When a (111)-oriented Co₈N surface (space group #225) (thickness t = 12.3 Å) is calculated with HISS (remark: doubtful: this k-mesh is coarse for a metal), the work function φ is 4.68 eV.
When an arsenic atom occupying a phosphorus lattice site (site 3 of 3) in Ga₄Al₃P₇ (space group #146) (1/21 substitution) is calculated with PBEsol, the energy of substitution is 0.22 eV.
When a sheet of ZrSnS₂Se₂ (space group #12) (layer count 1) is calculated with r2SCAN-L, the conduction band minimum below the vacuum level is 6.03 eV.
When a neutral cadmium-on-zinc antisite in Zn₂CdTe₃ (space group #36) (36-atom cell, μ_i = μ_i(pure element)) is calculated with r2SCAN, the defect formation energy is 0.08 eV.
When Ba6O5F (space group C2/m) is calculated with HSEsol, the density of states within about 0.4 eV of the Fermi energy is 0.161 states/eV per atom.
When Ba₄Mg₄Al₃Ga (space group #107) is calculated with r2SCAN, the formation enthalpy is -0.23 eV per atom.
We ran HSE06 on Ti₇PtC₅ (space group #8) (far configuration) and found that its density of states within about 0.4 eV of the Fermi energy is 0.357 states/eV per atom.
We ran PBEsol on an iron atom occupying a palladium lattice site in Co₃PdNi₆ (space group #11) (1/4 substitution) and found that its density of states within about 0.4 eV of the Fermi energy is 1.173 states/eV per atom, its spin polarisation of the electronic states near the Fermi level is -65.19 %, its cell spin magnetic moment is 39.67 μB and its largest atomic spin magnetic moment is 2.881 μB.
When the (11-20) surface of InGaZnO4 (space group R3m) (6.6 Å film) is calculated with HSE06+D3(BJ), the computed band-gap energy is 3.13 eV. Measurements on bulk InGaZnO4 (phase not stated) find a band gap of 3.4 eV.
When SrCaS₄ (space group #125) is calculated with vdW-DF-cx, the formation enthalpy is -1.73 eV per atom.
We ran HSE06 on a copper atom occupying a gold lattice site (next to 10 Au and 2 Sc) in ScAu₅ (space group #189) (1/30 substitution) and found that its density of states within about 0.4 eV of the Fermi energy is 0.413 states/eV per atom.
When a neutral gallium-on-tin antisite (site 2 of 3) in Sr₂Mg₃GaSn₄ (space group #115) (supercell of 30 atoms) is calculated with HISS (remark: doubtful), the density of states within about 0.4 eV of the Fermi energy is 0.222 states/eV per atom.
When a (010)-oriented Ag₂AsS₃ surface (space group #44) (thickness t = 22.8 Å) is calculated with r2SCAN, the average distance from each atom to its closest neighbor is 2.341 Å, the film thickness t from the outermost nuclear positions is 20.84 Å and the shortest interatomic distance d_min is 2.189 Å.
When a (101)-oriented DyAgSb₂ surface (space group #129) (thickness t = 7.9 Å) is calculated with PBEsol, the total magnetic moment per atom is 1.17 Bohr magnetons per atom.
When a (10-10)-oriented Sc₃RhNi₂Sn₃ surface (space group #189) (thickness t = 18.8 Å) is calculated with r2SCAN+rVV10, the computed band-gap energy is 0.00 eV.
We ran r2SCAN on wurtzite InBi and found that its length of lattice vector a is 4.767 Å and its c-axis length is 7.844 Å.
We ran HSE06 on the neutral oxygen vacancy (site 1 of 3) in NaSrTa₂O₆ (space group #65) (30-atom cell, μ_i = μ_i(pure element)) (remark: doubtful: it includes the strain energy of another functional's geometry) and found that its defect formation energy is 6.68 eV.
When a (100)-oriented CsNaTe surface (space group #129) (thickness t = 13.1 Å) is calculated with r2SCAN, the E_vac − E_VBM is 3.91 eV.
When an arsenic atom occupying a sulfur lattice site (site 2 of 3) in Cu₃SbS₄ (space group #31) (1/16 substitution) is calculated with r2SCAN, the density of states within about 0.4 eV of the Fermi energy is 0.292 states/eV per atom.
When the neutral lanthanum vacancy (next to 8 La and 4 Sn) in La₆SnGe (space group #123) (supercell of 32 atoms) is calculated with HSE06, the density of states within about 0.4 eV of the Fermi energy is 0.964 states/eV per atom.
When K₄Pd₂Te₃Se (space group #8) is calculated with HSE06, the cell volume per atom is 32.6 Å³/atom.
We ran PBEsol on Cr₃Mn₃O₈ (space group #12) (remark: not the ground state; doubtful: the moment doesn't fit the electron count, so bands are partly filled on this k-mesh) and found that its largest atomic spin magnetic moment is 3.984 μB.
We ran r2SCAN on Sc6Ru4CuAu (space group I4/mmm) and found that its cell volume per atom is 17.0 Å³/atom.
We ran SG4 on WNi₃ (space group #223) and found that its bulk modulus B is 269 GPa.
We ran HSE06 on β-Mn2V2O7 (space group C2/m) and found that its computed band-gap energy is 2.62 eV. Measurements on it find a band gap of 1.75 eV (beta, monoclinic thortveitite-like, powder, UV-vis diffuse reflectance).
When a (110)-oriented LiTiSi₂O₆ pyroxene surface (thickness t = 12.6 Å) is calculated with PBEsol+U (remark: doubtful: it includes the strain energy of another functional's geometry), the γ_surf is 0.84 J m-2.
When a (100) film of LaZn2GaAl (about 10 Å thick ({100} on the underlying tetragonal axes), with Pb for the outermost Al) is calculated with HSE06, the density of states within about 0.2 eV of the Fermi energy is 0.394 states/eV per atom.
When a (110)-oriented Zr₃AlN surface (space group #63) (thickness t = 12.8 Å) is calculated with HSE06 (remark: doubtful: it includes the strain energy of another functional's geometry), the γ_surf is 2.22 J m-2.
We ran PBEsol+DMFT on WTi₅C₄Si₂ (space group #156) and found that its highest long-lived on-site d-electron moment in the paramagnetic (PM) phase is 0.071 μB and its maximum instantaneous local moment of a d shell is 1.550 μB.
When Y₂NiF₈ (space group #12) is calculated with r2SCAN+rVV10, the largest atomic spin magnetic moment is 1.752 μB.
We ran HSE06 on NaHg11S12 (space group C2) and found that its computed max. energy gap near E_F is 1.893 eV and its computed energy of the lowest unoccupied state relative to the highest occupied state is 0.000 eV.
When Y₆MnAs₂ (space group #189) is calculated with r2SCAN, the formation enthalpy is -0.80 eV per atom.